Simulation summary

* Mn2Rh3Ge in P63/mmc: PET-OMat-S (machine-learned potential) (remark: not the ground state) volume per atom 15.2 Å^3/atom
* T-YNbO4: DFT (r2SCAN) volume per atom 12.4 Å^3/atom; vs lab value: YNbO4 (C2/c): volume = 12.22 Å³/atom (diffraction)
* SiSn in I-4, ε_biax = +0.8% in the (001) plane: DFT (r2SCAN) volume per atom 27.1 Å^3/atom
* Cd3HgS4 in R-3m: DFT (r2SCAN) volume per atom 20.6 Å^3/atom
* beta-tin Si: DFT (LDA) volume per atom 14.9 Å^3/atom; vs lab value: Si (Fd-3m): volume = 20.02 Å³/atom (diffraction)
* PdS6Br2 in P-1: rev-vdW-DF2 volume per atom 23.4 Å^3/atom
* Ga3Al3P4N2 in P3m1: hybrid DFT (HSE06) volume per atom 16.9 Å^3/atom
* Nb in Im-3m: GFN1-xTB (tight binding) volume per atom 19.1 Å^3/atom; vs lab value: volume = 18.56 Å³/atom (diffraction)
* MoRuIrO6 in P-3m1, at a pressure of 6 GPa: MACE-MPA-0 (machine-learned potential) volume per atom 10.0 Å^3/atom
* SrAl2O4 in P21, ε_biax = -1% in the (100) plane: MACE-MPA-0+D3(BJ) (machine-learned potential) volume per atom 13.7 Å^3/atom; vs lab value: unstrained SrAl2O4 (P21): volume = 13.71 Å³/atom (diffraction)
* C2H7N3S2 in P-1, at a pressure of 2 GPa: r2SCAN+rVV10 volume per atom 8.9 Å^3/atom
* PtNi4 in I4/m: MEAM (force field) volume per atom 11.7 Å^3/atom
* Ta2W3Mo4 in P-3m1: hybrid DFT (HSE06) volume per atom 16.0 Å^3/atom
* NbIr in Pnma: PET-OMat-S (machine-learned potential) volume per atom 16.4 Å^3/atom; vs lab value: NbIr (P4/mmm): volume = 15.67 Å³/atom (diffraction)
* ScCuGa2 in Cmcm: hybrid DFT (HSE06) volume per atom 16.2 Å^3/atom
* MgBeMn2Te4 in Cm, +3% uniaxial strain parallel to [010]: DFT-PBEsol volume per atom 28.4 Å^3/atom
* NbMoRuCo in F-43m, -1.2% uniaxial strain along [111]: SevenNet-0 (machine-learned potential) volume per atom 14.7 Å^3/atom
* C2H5F6N2Sb in P21/c: r2SCAN+D3(BJ) volume per atom 10.8 Å^3/atom; vs lab value: volume = 11.39 Å³/atom (143 K, diffraction)
* Pd3Cu7 in C2/m, +1.2% uniaxial strain parallel to [001]: hybrid DFT (HSE06) volume per atom 13.0 Å^3/atom
* TlGaF6 in R-3, ε_biax = +1.5% in the (0001) plane: hybrid DFT (HSE06) volume per atom 14.6 Å^3/atom
* Pb2ZrO2Se2 in I4/mmm, +3% uniaxial strain parallel to [110]: SOGGA volume per atom 20.0 Å^3/atom
* 2H-LiTaS2 in P63/mmc: SevenNet-0 (machine-learned potential) volume per atom 15.9 Å^3/atom
* Nb7Ni in I4/mmm: MACE-MPA-0 (machine-learned potential) volume per atom 17.3 Å^3/atom
* C3Se2 in Cmce: r2SCAN+D3(BJ) volume per atom 22.7 Å^3/atom
* Pt3Ni3Cd2 in Pmmm: hybrid DFT (HSE06) volume per atom 15.1 Å^3/atom
* In4AlP4Sb in Imm2, at a pressure of 2 GPa: CHGNet 0.3.0 (machine-learned potential) volume per atom 25.5 Å^3/atom
* Co5Cu3 in R-3m: EAM (force field) volume per atom 11.4 Å^3/atom
* NaAlSi in P4/nmm: DFT-PBEsol volume per atom 20.5 Å^3/atom; vs lab value: volume = 21.03 Å³/atom (diffraction)
* Pt2CuAl4 in C2/m: DFT-PBEsol volume per atom 14.4 Å^3/atom
* Po3AsP in P2/c: PET-MAD-S 1.6+D3(BJ) (machine-learned potential) volume per atom 30.0 Å^3/atom
* BiAsTe in Pnma: PET-OMAD-S (machine-learned potential) volume per atom 28.3 Å^3/atom
* cinnabar-type HgTe, -3.6% uniaxial strain parallel to [0001]: DFT-PBEsol volume per atom 29.8 Å^3/atom; vs lab value: unstrained HgTe (F-43m): volume = 33.50 Å³/atom (diffraction)